Computed values

When Vac_Sb^0 in Pd2K2Sb (R-3m, no. 166) (antimony chemical potential at its upper limit) is calculated with DFT (r2SCAN), the formation energy is 3.15 eV.
Measurements on CrYB4 (Pbam) find a volume of 9.87 Å³/atom (diffraction). When CrYB4 (Pbam, no. 55) is calculated with DFT (r2SCAN), the volume is 9.8 Å³/atom.
We ran DFT (r2SCAN) on the (310) face of V3Si (trivanadium silicide) (P4_2/n, no. 86) and found that its surface energy is 2.52 J/m2.
When the (100) face of PtRaSi3 (I4mm, no. 107) is calculated with DFT (r2SCAN), the work function is 3.37 eV.
When the (100) face of Pd5B (P2_1/c, no. 14) is calculated with DFT (r2SCAN), the surface energy is 1.72 J/m2.
We ran r²SCANh on In2HgCu2S5 (Cm, no. 8) and found that its calculated least direct gap is 0.62 eV, its density is 5.40 g/cm³ and its energy above competing phases is 14 meV/atom.
When Ni4ZrMg (F-43m, no. 216) is calculated with DFT (r2SCAN), the volume is 13.1 Å³/atom.
We ran DFT (r2SCAN) on the (10-11) surface of Zr5Sb3O (P63/mcm) and found that its surface energy is 1.07 J/m2.
When B2 AgLu is calculated with DFT (r2SCAN), the bulk modulus is 80 GPa.
When HfCeO4 (C2/c, no. 15) is calculated with DFT (r2SCAN), the volume is 12.8 Å³/atom.
We ran r²SCAN+rVV10 on BiSbTe3 (R3m) and found that its calculated band gap of a free layer is 1.02 eV.
When Bi2NdO4Cl (P4/mmm, no. 123) is calculated with DFT (r2SCAN) (remark: 4f levels left out), the calculated band gap is 1.72 eV.
We ran DFT (r2SCAN) on the (001) surface of Ba2GaGeP (P21/m) and found that its ionization potential is 1.44 eV.
We ran DFT (r2SCAN) on the (111) face of FeMn7 (Fm-3m, no. 225) and found that its adsorption energy of H by r2SCAN is -0.85 eV, its adsorption energy of N by r2SCAN is -1.12 eV and its adsorption energy of H less that of N by r2SCAN is 0.27 eV.
We ran DFT (r2SCAN) on OsAl7Y24O48 (Cm, no. 8) (remark: the magnetic order is undecided) and found that its magnetic moment is 0.01 μB/atom.
In the lab, ZnO (P63mc) shows a density of 5.606 g/cm³ (bulk) and a cohesive energy of 174 kcal/mol. When ZnO (zinc oxide) (P4_2/mmc, no. 131) is calculated with DFT (r2SCAN), the density is 5.72 g/cm³, the cohesive energy is 3.45 eV/atom and the states at Fermi level is 0.016 per eV per atom.
We ran DFT (r2SCAN) on Ni3Fe5 (Cmmm, no. 65) and found that its formation energy is -0.04 eV/atom.
We ran r²SCAN+rVV10 on ordered W0.25Mo0.75Se2 (P-6m2, no. 187) and found that its magnetic moment is 0.00 μB/atom.
When Co20Al3B6 (Fm-3m) is calculated with DFT (r2SCAN), the volume is 9.7 Å³/atom.
We ran PET-MAD corrected by r²SCAN, by classical dynamics on Ba3MoO6 (P21/c) and found that its activation energy of O's diffusion with 2% of its sites empty, in dynamics under a potential corrected by DFT is 0.59 eV, its log10 of O's tracer diffusion coefficient (or its upper limit) at 1200 K with 2% of its sites empty, in dynamics under a potential corrected by DFT is -6.77 cm²/s and its log ionic conductivity of O (or its upper limit) at 1200 K with 2% of its sites empty is -1.42 log₁₀ of S/cm.
We ran DFT (r2SCAN) on the (210) face of CsCl-type RuTi and found that its surface energy is 3.05 J/m2.
When the (201) surface of MgAg2Cd2 (C2/m) is calculated with DFT (r2SCAN), the surface energy is 0.88 J/m2.
We ran DFT (r2SCAN) on Pt4AuZn (Cmmm) and found that its formation energy is -0.19 eV/atom.
When La3YO6 (R-3) is calculated with DFT (r2SCAN), the shear modulus is 46 GPa and the Young's modulus is 122 GPa.